DFT results

Calculations on La3Ga5HfO14 (P321) with r2SCAN yield a density of 6.29 g/cm³, an energy above competing phases of 4 meV/atom and a cohesive energy of 6.00 eV/atom.

With r2SCAN, we obtain for Mn3Al2Ge (Cmmm, orthorhombic) (face: (1 3 1)) a surface energy of the lowest termination of (131) of 0.99 J/m² and a work function of the lowest termination of (131) of 4.28 eV.

With r2SCAN+rVV10, we obtain for kesterite Cu2ZnSnSe4(213) a surface energy of 0.6 J/m².

Calculations on CuCdAlTe3 (I-42d, tetragonal) with DD-r2SCANH with spin-orbit coupling yield a calculated band gap of 1.9 eV.

With r2SCAN, we obtain for NiAs-type NbS a volume of 16 Å³ per atom. As measured, it has a volume of 15.42 Å³/atom (diffraction).

Calculations on Cs3(SH)S (P21/c) with r2SCAN+rVV10 yield a depth of the self-trapped hole's level of 1.00 eV and a hole self-trapping energy of 0.458 eV.

Calculations on spinel Co2GeO4 with HSE06 yield an energy of formation of -1.6 eV per atom.

With r2SCAN, we obtain for Mo16Ni31Os (Fmm2) a bulk modulus of 259 GPa.

Calculations on Lu24Cu7VO48 (P1, triclinic) with r2SCAN+U (remark: the magnetic order is undecided) yield a largest atomic moment of 0.72 μB, a magnetisation of 0.02 T and a lead of parallel spins over the best other order of 0.0 meV per magnetic atom.

With r2SCAN+U, we obtain for LiCuF4 (I4/mcm, tetragonal) an elongation of the equilibrium shape of 1.232, a flatness of the equilibrium shape of 1, a share of the equilibrium shape on its main form of face of 45 %, a mean surface energy of the equilibrium shape of 0.29 J/m², a formation energy of a 5 nm particle of -2.023 eV per atom and a sphericity of the equilibrium shape of 0.92.

With the study of a defect in HSE06 (with r2SCAN's lattice and size correction), we obtain for a P dopant on a Ti site (PTi) in Zr5Ti7O24 (Pc, monoclinic) a defect's donor level by HSE06, below the conduction-band bottom of 0.96 eV, a defect's acceptor level by HSE06, above the valence-band top of 4.72 eV and a defect's deepest level by HSE06, from the nearer band edge of 0.96 eV.

With r2SCAN, we obtain for Ti4CN3 (I4/mmm) an energy of formation of -1.7 eV per atom.

Calculations on ZnGaAsS (R3m, rhombohedral) with HSE06 yield a calculated least direct gap of 1.84 eV, a calculated band gap with spin-orbit coupling of 1.73 eV, a density of 4.66 g/cm³ and an energy above competing phases of 39 meV/atom.

Calculations on SrPd3Bi2(11-3) (C2/m, monoclinic) with r2SCAN yield a work function of 4.0 eV.

With HSE06, we obtain for KAg3Mn(CN)6 (P312, trigonal) a calculated least direct gap of 3.24 eV.

Calculations on Sr3AlHO4(301) (I4/mcm, tetragonal) with r2SCAN (remark: may be polar) yield a surface energy of 1.1 J/m².

Calculations on Ca3Au4In7 (C2/m, monoclinic) with r2SCAN yield a bulk modulus of 66 GPa.

With r2SCAN, we obtain for ScTaN2(10-10) (P6_3/mmc, hexagonal) an adsorption energy of whole H2O in r2SCAN of -0.75 eV.

With RPBE, we obtain for ZrZn2Ge2(010) (Cmcm, orthorhombic) (remark: on (010), next to Zn) a barrier to splitting gaseous CO2 in RPBE of 1.241 eV, a transition-state energy for splitting CO2 in RPBE of 1.24 eV and an energy of CO2's fragments side by side in RPBE of 0.95 eV.

Calculations on MnPt2Se6 (P-31m, trigonal) with r2SCAN+rVV10 yield an exfoliation energy of 20.8 meV/Å² and an exfoliation energy without the dispersion term of 2.49 meV/Å².

With r2SCAN, we obtain for AgAsS (Pnma, orthorhombic) an energy of formation of -0.1 eV per atom.

Calculations on Pt7Ge (Fm-3m, cubic) with PBEsol yield a density of 19.86 g/cm³, an energy above competing phases of 19 meV/atom and a states at Fermi level of 1.16 per eV per atom.

With HSE06, we obtain for Ti3GeO8 (P2/m, monoclinic) a net moment of 0.0 μB per atom.

With HSE06, we obtain for Bi4Te5Se (Cm) a calculated band gap of 0.8 eV.

Calculations on L12 TaAl3 with r2SCAN yield a shear modulus of 72 GPa and a Young's modulus of 184 GPa.

Calculations on LiMgPd2 (Fm-3m, cubic) with r2SCAN yield a net moment of 0.0 μB per atom.

Calculations on Hf2Zr8MnSb5 (I422, tetragonal) with r2SCAN yield a net moment of 0.0 μB per atom.

With r2SCAN, we obtain for the (130) surface of Mg5Al2 (Ibam) a work function of 3.8 eV.

With r2SCAN+rVV10, we obtain for Cs3Bi2I6Cl3(01-12) (P-3m1, trigonal) a surface energy of 0.2 J/m².

With r2SCAN, we obtain for interstitial O in Ta2NbC2 (C2/c) a binding energy of one added O atom of 3.17 eV, a volume that one added O atom takes up of 1.8 Å³ and a change of the cell's net moment with one O atom added of 0.00 μB.

With r2SCAN, we obtain for Pd5Al3(101) (I4/mmm, tetragonal) a work function of 4.6 eV.

With r2SCAN+U+rVV10, we obtain for Cu2VO3(PO4) (Cm, monoclinic) a net moment of 0.0 μB per atom.